Computed values

When Mo₃Ti (Cmmm) is calculated with r2SCAN meta-GGA, the atomic volume is 15.7 Å³ per atom.
We ran DFT (PBE) on rock salt PbSe (Fm3̄m) (-1.5% equibiaxial strain in (111)) and found that its ΔE vs. the undeformed cell is 3.066 meV atom⁻¹ and its average in-plane stress (tensile positive) is -1.097 GPa.
When GeSSeSn (R3m) is calculated with rSCAN (remark: without LO-TO splitting), the top zone-centre optical mode is 235 cm-1.
When cubic AsB (+3.6% strain applied along the [111] axis) is calculated with DFT (PBEsol), the wavenumber of the lowest-lying optical phonon at the Brillouin zone centre (negative if imaginary) is 645.6 cm-1, the lattice thermal conductivity at 300 K, averaged over x, y and z is 1050 W/mK, the κ_L (⊥ c, 300 K) is 1074 W/mK, the c-axis lattice thermal conductivity at 300 K is 999.8 W/mK and the κ_l,avg (300 K, no isotope scattering) is 1199 W/mK. As measured, AsB (zincblende, F-43m) has a thermal conductivity of 1000 W/(m K) (single crystal, grown by chemical vapor transport). As measured, unstrained AsB (F-43m) has a thermal conductivity of 1500 W/(m K) (295 K, nanosecond TDTR). As measured, unstrained AsB (zincblende, F-43m) has a thermal conductivity of 1300 W/(m K) (single crystal, 298 K).
When CMgN₂ (R3̄m) (-1.2% equibiaxial strain in (0001)) is calculated with r2SCAN meta-GGA, the CBM effective mass is 0.94 mₑ.
We ran revPBE on C₂Ta₂TiV (P3m1) and found that its ΔE_f is -0.56 eV per atom.
We ran PET-OMAD-S (machine-learned potential) on Cd3SnSe4 (P4/mmm) and found that its B_0 is 64 GPa.
We ran r2SCAN meta-GGA on hexagonal TeZn (P6₃mc) and found that its atomic volume is 28.3 Å³ per atom. In the lab, it shows a volume of 27.59 Å³/atom (diffraction).
We ran DFT (PBE) on 3R-CaSi2 (R-3m) and found that its basal-plane resistivity scaling figure of merit (ρ_0λ) is 41.66 10⁻¹⁶ Ω m² and its ρ_0 × λ (∥ c) is 36.20 10⁻¹⁶ Ω m².
When C₂TaTi (R3m) is calculated with DFT (PBEsol), the atomic volume is 13.3 Å³ per atom.
When Al₂Hf₃MoN₂ (P3m1) is calculated with MACE-MPA-0 (machine-learned potential), the B_0 is 153 GPa.
When CuPdSn₂ (P3̄m1) is calculated with DFT-LDA (remark: doubtful: it includes the strain energy of another functional's geometry), the ΔE_f is -0.26 eV per atom.
We ran DFT (PBE) on AlN₂Sc (R3̄m) (+2.25% shear deformation between [0001] and [112̄0]) and found that its calculated min. direct gap is 2.529 eV.
We ran PET-OMat-S (machine-learned potential) on C₄HfTa₃ (P4/mmm) and found that its ΔE_f is -0.75 eV per atom.
We ran PET-OMAD-S (machine-learned potential) on HfTaCN (P4/mmm) and found that its polycrystalline shear modulus in the Voigt-Reuss-Hill approximation is 152.4 GPa, its Young's modulus (Voigt–Reuss–Hill average) is 385.2 GPa, its elastic stiffness c11 is 488.6 GPa, its elastic stiffness c12 is 245.3 GPa, its elastic stiffness c13 is 101.8 GPa and its elastic stiffness c33 is 576.7 GPa.
We ran DFT-LDA on Heusler AlRu₂Ti (Fm3̄m) and found that its DOS near E_F (about ±0.2 eV) is 0.876 states/eV per atom and its Fermi-surface average of v_F is 3.449 10⁵ m/s.